DFT results

rhombohedral lithium aluminum arsenide Li8Al4As in R-3m / PBE / D_calc 1.94 g/cm3 / atomisation energy per atom 2.61 eV/atom / density of states at the Fermi energy 0.13 per eV per atom
double perovskite strontium copper tellurate / r2SCAN+rVV10 / maximum local magnetic moment 0.68 μ_B / magnetisation μ0M 0.00 T / magnetic energy difference ΔE = E_other − EFM (lowest-energy other order) -1 meV per magnetic atom; vs measured: ordered moment = 0.69 μB (for Cu, at 1.5 K, by neutron diffraction)